Computed values

[PBE+D3(BJ)] CuSe [P4/nmm], -2.25% uniaxial strain along [100] (remark: without LO-TO splitting): maximum zone-center phonon frequency (no LO-TO splitting) = 242 cm^-1 [observed: unstrained CuSe (hexagonal CuSe, P63/mmc): highest zone-centre phonon 262 cm⁻¹ (powder, micro-Raman spectroscopy)]
[PBEsol] calcite-type VBO3 (remark: without LO-TO splitting): maximum zone-center phonon frequency (no LO-TO splitting) = 1186 cm^-1
[CHGNet 0.3.0+D3(BJ) (machine-learned potential)] perovskite KNiF3 [Pm-3m], -0.8% biaxial strain in the (001) plane (remark: without LO-TO splitting): maximum zone-center phonon frequency (no LO-TO splitting) = 349 cm^-1 [observed: unstrained KNiF3 (Pm-3m): highest zone-centre phonon 448 cm⁻¹ (at room temperature, by infrared reflectivity)]
[PBEsol] GaSrLiP2 [I-4m2], under uniaxial strain of -2% in the [110] direction (remark: without LO-TO splitting): maximum zone-center phonon frequency (no LO-TO splitting) = 463 cm^-1
[MACE-MPA-0 (machine-learned potential)] PbSi6C4Ge3 [R3m] (remark: doubtful: it relaxed to a cell whose proportions differ from the given one's by over 8%; without LO-TO splitting): maximum zone-center phonon frequency (no LO-TO splitting) = 801 cm^-1
[PBEsol] HfZrSn2Se8, sheet, +2.4% uniaxial strain in its plane, at right angles to a shortest lattice vector (remark: without LO-TO splitting): maximum zone-center phonon frequency (no LO-TO splitting) = 230 cm^-1
[PET-OMat-S (machine-learned potential)] ordered Mg0.5Zn2.5P2 [P-42m] (remark: without LO-TO splitting): maximum zone-center phonon frequency (no LO-TO splitting) = 326 cm^-1
[PBEsol] GeBi2Te4, sheet (remark: without LO-TO splitting): maximum zone-center phonon frequency (no LO-TO splitting) = 180 cm^-1
[MACE-MPA-0 (machine-learned potential)] PdFe2 [I4/mmm] (remark: without LO-TO splitting): maximum zone-center phonon frequency (no LO-TO splitting) = 219 cm^-1
[MACE-MPA-0 (machine-learned potential)] PtRu [P4/mmm], at the lattice parameters of FeRu (remark: without LO-TO splitting): maximum zone-center phonon frequency (no LO-TO splitting) = 288 cm^-1
[PET-OMat-S (machine-learned potential)] LuNaS2 [R-3m], shear strain of +1.2% between the [1-100] and [11-20] directions (remark: without LO-TO splitting): maximum zone-center phonon frequency (no LO-TO splitting) = 278 cm^-1
[PET-OMAD-S (machine-learned potential)] Al3PAs2 [Imm2] (remark: without LO-TO splitting): maximum zone-center phonon frequency (no LO-TO splitting) = 413 cm^-1
[SevenNet-0 (machine-learned potential)] AlInPd [F-43m] (remark: without LO-TO splitting): maximum zone-center phonon frequency (no LO-TO splitting) = 184 cm^-1
[PBEsol] Sn3SSe2 [P-3m1], at 1.5 GPa (remark: without LO-TO splitting): maximum zone-center phonon frequency (no LO-TO splitting) = 206 cm^-1
[PBEsol] ordered Mg0.5Cd0.5Te [P3m1] (remark: without LO-TO splitting): maximum zone-center phonon frequency (no LO-TO splitting) = 245 cm^-1
[EAM (force field)] AlCuAg [P3m1], under 6 GPa (remark: without LO-TO splitting): maximum zone-center phonon frequency (no LO-TO splitting) = 283 cm^-1
[PBEsol] InSe [Pnnm], at the lattice parameters of InS (remark: without LO-TO splitting): maximum zone-center phonon frequency (no LO-TO splitting) = 245 cm^-1 [observed: unstrained InSe (γ (3R), R3m): highest zone-centre phonon 225 cm⁻¹ (single crystal, A1 nonpolar mode, Raman scattering)]
[PET-MAD-S 1.6 (machine-learned potential)] MgCu2-type Al2La (remark: without LO-TO splitting): maximum zone-center phonon frequency (no LO-TO splitting) = 262 cm^-1
[PBEsol] AlInO3 [P63/mmc], +1% biaxial strain parallel to (0001) (remark: without LO-TO splitting): maximum zone-center phonon frequency (no LO-TO splitting) = 766 cm^-1
[EAM (force field)] PbMg2 [Fm-3m], uniaxial [110] strain of +2%, laterally clamped (remark: without LO-TO splitting): maximum zone-center phonon frequency (no LO-TO splitting) = 152 cm^-1
[PET-OMat-S (machine-learned potential)] B2 MgAu [Pm-3m] (remark: without LO-TO splitting): maximum zone-center phonon frequency (no LO-TO splitting) = 188 cm^-1
[PET-MAD-S 1.6 (machine-learned potential)] xenotime YPO4 [I41/amd], shear strain of +2.25% between the [100] and [001] directions (remark: without LO-TO splitting): maximum zone-center phonon frequency (no LO-TO splitting) = 1018 cm^-1 [observed: unstrained YPO4 (I41/amd): highest zone-centre phonon 1056 cm⁻¹ (295 K, micro-Raman)]
[PBE] tetragonal TiSrO3, -1.2% biaxial strain parallel to (001) (remark: without LO-TO splitting): maximum zone-center phonon frequency (no LO-TO splitting) = 802 cm^-1 [observed: unstrained TiSrO3 (cubic perovskite, Pm-3m): highest zone-centre phonon 546 cm⁻¹ (earlier experimental reports)]
[PBEsol] Zn6SeS2Te3 [P31m], -0.8% biaxial strain parallel to (0001) (remark: without LO-TO splitting): maximum zone-center phonon frequency (no LO-TO splitting) = 304 cm^-1